DFT results

[r2SCAN+rVV10] O (oxygen) in I4/mmm, 4 GPa, Fmmm starting configuration (remark: doubtful: the cell's symmetry or starting geometry may have kept it from a lower structure): V/N = 9 Å³/atom
[DFT (r2SCAN)] Cd8Mg2SeSTe8 in P1: CBM effective mass = 0.12 m0
[vdW-DF3-opt2] KAg3ZrSe2S2 in Cmm2, +1% equibiaxial strain in (001): computed band gap = 1.0 eV
[r2SCANh] K2CdSnI6 in R3, +2% biaxial strain in the (0001) plane: computed minimum direct band gap = 2.433 eV
[DFT (LDA)] Rb5RhTeO2 in P4/mmm: V/N = 31 Å³/atom
[r2SCAN+rVV10] C2Cl2FNS in P2_12_12_1, +2.4% equibiaxial strain in (001): CBM effective mass = 2.61 m0
[SCAN+rVV10] Au3AgIn5 in I-4m2: density of states within about 0.2 eV of the Fermi energy = 0.322 states/eV per atom
[r2SCAN+D3(BJ)] C22H24S2 in P-1: V/N = 9 Å³/atom; vs experimental value: volume = 9.79 Å³/atom (300 K, diffraction)
[AM05] AlAgF6 in R-3, -3% [0001] uniaxial strain (remark: doubtful: the average over energy may be far from the value at the Fermi level itself, and can even change the other way): density of states within about 0.2 eV of the Fermi energy = 1.335 states/eV per atom
[OFR2] Sr2Pd4ZnGe3 in P-4m2: ΔH_f = -0.7 eV per atom
[AM05] Sr4CaZn in P4/mmm, -1.2% equibiaxial strain in (001): V/N = 38 Å³/atom
[hybrid DFT (HSE06)] ZnTe (zinc telluride) in R3m: computed minimum direct band gap = 2.172 eV; vs experimental value: ZnTe (sphalerite, F-43m): band gap = 2.2 eV
[hybrid DFT (HSE06)] Ti3Rh6Fe2Ir in C2/m (remark: doubtful: the cell isn't fully relaxed): V/N = 14 Å³/atom
[HSE06+D3] C2N4O4S3 in C2/c, -3% biaxial strain parallel to (001), zero out-of-plane strain: computed minimum direct band gap = 2.697 eV, energy relative to the unstrained structure = 3.548 meV atom⁻¹, mean in-plane normal stress in the tension-positive convention = -0.931 GPa
[r2SCAN+D3(BJ)] NiAgBr6 in C2/m, in the PdAgBr6 lattice: computed band gap = 0.0 eV
[DFT-PBEsol] La4Cu4O4SSe3 in P4mm, +1.6% [110] uniaxial strain: m_h* (harmonic average over directions) = 0.587 m0, energy relative to the unstrained structure = 1.828 meV atom⁻¹, applied uniaxial stress (σ > 0 for tension) = 2.190 GPa
[r2SCAN+SOC] Sc4ZrN5 in I4/m, -1% equibiaxial strain in (100): density of states within about 0.2 eV of the Fermi energy = 0.140 states/eV per atom
[PET-OMat-S (machine-learned potential)] Pb3CdSeTe3 in Cm: V/N = 33 Å³/atom
[vdW-DF-cx] Rh3P2 in P-4m2: density of states within about 0.2 eV of the Fermi energy = 0.512 states/eV per atom
[PET-OMat-S (machine-learned potential)] MgYAg2 in P4/mmm: ΔH_f = -0.3 eV per atom
[EAM (force field)] Co3CuAl2 in P3m1, under 4.5 GPa pressure (remark: doubtful: it relaxed to a cell whose proportions differ from the given one's by over 8%): V/N = 12 Å³/atom
[DFT (r2SCAN)] LaGd2SnO in P4/mmm (remark: not the ground state): ΔH_f = -1.6 eV per atom
[PET-MAD-S 1.6 (machine-learned potential)] Sr3Ag4Si2 in C2/m (remark: without LO-TO splitting): highest Γ-point phonon frequency = 307 cm-1
[rev-vdW-DF2] Hf3VS8 in R-3m: density of states within about 0.4 eV of the Fermi energy = 0.333 states/eV per atom, spin polarization P close to the Fermi level = 76.29 %, maximum site-projected spin moment = 1.011 μB